Computed values

Within r²SCANh, the lead bismuth sulfide PbBi$_2$S$_4$ (Pnma) (remark: it relaxed far from the starting structure) is found to have a calculated band gap of 1.6 eV.
TlSe-type TlS (structure from r2SCAN with the rVV10 vdW correction) was studied in an optimally tuned hybrid with spin-orbit coupling, where its calculated band gap equals 1.1 eV. In the lab, TlS (I4/mcm) shows a band gap of 0.96 eV (single crystal, thermal gap from intrinsic conductivity normal to the cleavage plane).